DFT results

## hexagonal NaIn₂ (P6/mmm)
DFT-PBE results
lattice constant a: 5.181 Å
lattice constant c: 3.513 Å

## (0001) tellurium-I surface, 14.0 Å thick layer
DFT-PBEsol results
work function: 4.66 eV
experiment: Te (P3121): work function 4.95 eV

## Al2In2BP5 (Cm), (010) surface, 7.7 Å film
HSE06@PBE results
calculated band gap: 1.97 eV

## tetragonal Cs₄Sn₃PbI₁₂ (I4/m)
PET-MAD-S 1.6 (machine-learned potential) results
shear modulus (Hill average): 7.44 GPa
Young's modulus (Hill average): 19.26 GPa
highest zone-centre vibration of the computed cell: 117.3 cm⁻¹
energy of mixing from CsSnI3 and CsPbI3 in the P4/mbm structure: 1.364 meV/atom

## tetragonal K₂AlInTe₄ (I-42m)
PET-OMAD-S (machine-learned potential) results
transverse speed of sound in a polycrystal: 1.617 km/s
elastic Debye temperature: 167.7 K

## (11-20) rhombohedral CsKPtCl₃Br₃ surface (R3m), 3.7 Å thick layer
HSEsol results
electron affinity: 4.23 eV

## orthorhombic LaRhGe₃ (Fmm2), neutral vacancy on the Ge sublattice (V_{Ge}) (4-fold site), 25-atom supercell, +1.2% in-plane biaxial strain, (110)-oriented in the ordered crystal's frame, pure-element reservoirs
DFT (r2SCAN) results
remark: doubtful: it includes the strain energy of another functional's geometry
formation energy: 1.80 eV

## ordered PbS₀.₅Se₀.₅, freestanding sheet
WC results
remark: doubtful
electron affinity: 3.05 eV

## orthorhombic ordered W₀.₅Mo₀.₅N (Pmc2₁), Ta incorporated on the W sublattice (Ta_{W}), 25% Ta doping
DFT-PBEsol results
density of states within about 0.4 eV of the Fermi level: 0.410 states/eV per atom

## monoclinic TiSnS₄ (P2/m), freestanding sheet, 2 layers thick
rev-vdW-DF2 results
cleavage energy: 0.42 J/m2

## MoSe2, Nb substituting for Mo in a sheet, 14.3% Nb
DFT-PBEsol results
remark: doubtful: the moment doesn't fit the electron count, so bands are partly filled on this k-mesh
net spin moment of the cell: 0.555 μB
largest spin moment on one atom: 0.068 μB

## rhombohedral Sc₂Se₂Te (R-3m), freestanding sheet, 3 layers thick
hybrid DFT (HSE06) results
ionization energy: 6.24 eV

## Bi2Sb2S3Te3 (Cm), (010) surface, 6.2 Å film
DFT-PBEsol results
remark: doubtful: the cell's symmetry or starting geometry may have kept it from a lower structure
electron affinity: 4.59 eV

## In5AlN6 (P3m1), neutral N vacancy (site 6 of 6), 36-atom cell, from the pure elements
DFT-PBEsol results
formation energy: 2.17 eV

## monoclinic MgCdZnO₃ (Cm)
DFT-PBE results
lattice constant a: 12.27 Å
lattice constant b: 3.392 Å
lattice constant c: 8.154 Å

## TiNbC2 (R-3m), (10-10) surface, 4.5 Å film
DFT-PBE results
surface energy: 3.88 J/m2

## (100) tetragonal Ti₂Mo₂CN surface (I-4m2), 8.4 Å thick layer
DFT-PBEsol results
mean distance to the nearest neighbour: 2.010 Å
distance between the film's outermost nuclei: 6.715 Å
shortest distance between two atoms: 1.966 Å

## (11-20) trigonal CSi₂ surface (P3m1), 4.8 Å thick layer
non-SCC DFTB (tight binding) results
surface energy: 1.52 J/m2

## (001) monoclinic NiAl₅ surface (P2/m), 19.7 Å thick layer
DFT (LDA) results
remark: doubtful: the cells may differ in a second way, such as a distortion that only some of them made, so their differences needn't come from the stated change
density of states within about 0.2 eV of the Fermi level: 0.389 states/eV per atom

## monoclinic InAl₃AsPSb₂ (Cm)
PBE+D3 results
hole mass (harmonic mean over directions): 0.159 m_e

## (010) orthorhombic Fe₂Co surface (Fmmm), 4.0 Å thick layer
DFT-PBEsol results
density of states within about 0.2 eV of the Fermi level: 0.879 states/eV per atom
spin polarisation near the Fermi level: -53.51 %
largest spin moment on one atom: 2.642 μB

## (11-20) trigonal strontium disilicide surface (P-3m1), 9.9 Å thick layer
DFT-PBEsol results
remark: doubtful
density of states within about 0.2 eV of the Fermi level: 0.262 states/eV per atom

## monoclinic WMoGe₂Si₂ (Cm)
PET-OMat-S (machine-learned potential) results
lowest optical phonon at the zone centre (negative if imaginary): 133.9 cm⁻¹

## (100) tetragonal LaScSb surface (I4/mmm), 6.7 Å thick layer
DFT-PBE results
work function: 2.50 eV